According to GGA-PBEsol, the point defect Vac_Al (q = 0) in cobalt aluminide (R-3m) (32-atom host supercell) has an average DOS within approximately ±0.4 eV of the Fermi level of 0.928 states/eV per atom, a spin polarization near the Fermi level of -26.51 % and a largest on-site spin moment of 0.808 Bohr magnetons. At the MS2 level, MnAuIn₄ (I422) shows an average DOS within approximately ±0.4 eV of the Fermi level of 0.548 states/eV per atom, a spin polarization near the Fermi level of -29.04 % and a largest on-site spin moment of 3.736 Bohr magnetons. At the GGA-PBEsol level, the point defect P_Se in GeSb₂Se₂Te₂ (R-3m) (substitution level 1/8) shows an average DOS within approximately ±0.4 eV of the Fermi level of 0.331 states/eV per atom. According to MS2, the (10-11) surface of hcp Zn (P63/mmc) (8.3 Å film) has an average DOS within approximately ±0.4 eV of the Fermi level of 0.274 states/eV per atom. According to GGA-PBEsol, D022 vanadium trialuminide has an average DOS within approximately ±0.4 eV of the Fermi level of 0.286 states/eV per atom. According to r²SCAN, Hf₅Zr₂N₇ (R-3m) has an average DOS within approximately ±0.4 eV of the Fermi level of 0.302 states/eV per atom. At the LDA level, the point defect Vac_Y (q = 0) in YIn₃N₄ (Pm-3m) (32-atom host supercell) (remark: doubtful) shows an average DOS within approximately ±0.4 eV of the Fermi level of 0.429 states/eV per atom. At the r²SCAN level, vanadium aluminum carbide MAX phase shows an average DOS within approximately ±0.4 eV of the Fermi level of 0.532 states/eV per atom. According to GGA-PBEsol, the point defect Pd_Au (next to 10 Au and 2 Sn) in ζ′-Au₅Sn (doped with 20% palladium) has an average DOS within approximately ±0.4 eV of the Fermi level of 0.341 states/eV per atom. According to GGA-PBEsol, fluorite-type Al₂Cu (Fm-3m) has an average DOS within approximately ±0.4 eV of the Fermi level of 0.273 states/eV per atom. According to GGA-PBEsol, the point defect Hf_Ta in TaW₂Si₆ (C2/m) (substitution level 1/5) has an average DOS within approximately ±0.4 eV of the Fermi level of 0.227 states/eV per atom. At the GGA-PBEsol level, ZrVB₄ (Immm) shows an average DOS within approximately ±0.4 eV of the Fermi level of 0.341 states/eV per atom, an isotropically averaged Drude plasma energy of 5.159 eV, a bulk resistivity × MFP, directional mean of 9.966 10⁻¹⁶ Ω m² and an enthalpy of mixing ΔH_mix from the P6/mmm end members ZrB₂ and VB₂ of 104.2 meV per atom. At the AM05 level, TiTa₃C₃ (R3m) shows an average DOS within approximately ±0.4 eV of the Fermi level of 0.423 states/eV per atom. According to PBE+D3(BJ), the point defect Hᵢ (q = 0) in VSeTe (P-6m2) (24-atom host supercell) has an average DOS within approximately ±0.4 eV of the Fermi level of 0.606 states/eV per atom, a spin polarization near the Fermi level of -20.74 %, a net spin magnetization integrated over the cell of 3.771 Bohr magnetons and a largest on-site spin moment of 0.768 Bohr magnetons. At the revPBE+SOC level, TaMoW2CN3 (P3m1) shows an average DOS within approximately ±0.4 eV of the Fermi level of 0.318 states/eV per atom. According to GGA-PBEsol, CsCl-type LiHg has an average DOS within approximately ±0.4 eV of the Fermi level of 0.307 states/eV per atom. At the WC level, the point defect Cd_As (q = 0) (8-fold site) in RbCd₄As₃ (R-3m) (32-atom host supercell) shows an average DOS within approximately ±0.4 eV of the Fermi level of 0.137 states/eV per atom. At the r²SCAN level, the point defect Pt_Fe (12-fold site) in diiron arsenide (P4/nmm) (substitution level 1/16) shows an average DOS within approximately ±0.4 eV of the Fermi level of 0.565 states/eV per atom, a spin polarization near the Fermi level of -32.51 %, a net spin magnetization integrated over the cell of 41.93 Bohr magnetons and a largest on-site spin moment of 2.999 Bohr magnetons. According to TPSS, Be₄PdZn (F-43m) has an average DOS within approximately ±0.4 eV of the Fermi level of 0.178 states/eV per atom. At the PBE+D4 level, the point defect Vac_Br (q = 0) in Sr₂CuO₂Br₂ (I4/mmm) (35-atom host supercell) shows an average DOS within approximately ±0.4 eV of the Fermi level of 0.099 states/eV per atom. According to GGA-PBEsol, the point defect Vac_Ta (q = 0) (site 2 of 2) in Ta₃NbC₄ (I4/mmm) (32-atom host supercell) has an average DOS within approximately ±0.4 eV of the Fermi level of 0.304 states/eV per atom. At the r2SCAN+SOC level, YRh2 (Fd-3m) shows an average DOS within approximately ±0.4 eV of the Fermi level of 0.665 states/eV per atom. At the GGA-PBEsol level, the point defect Ag_Fe in FeCoPdNi (Pmmm) (doped with 12.5% silver) shows an average DOS within approximately ±0.4 eV of the Fermi level of 0.891 states/eV per atom, a spin polarization near the Fermi level of -57.80 %, a net spin magnetization integrated over the cell of 41.26 Bohr magnetons and a largest on-site spin moment of 2.850 Bohr magnetons. At the GGA-PBE level, YCo₄B (P6/mmm) shows an average DOS within approximately ±0.4 eV of the Fermi level of 1.126 states/eV per atom, a spin polarization near the Fermi level of -50.16 % and a largest on-site spin moment of 1.504 Bohr magnetons. Experimentally, YCo4B (P6/mmm) has an ordered moment of 0.6 μB (powder, for Co, neutron diffraction).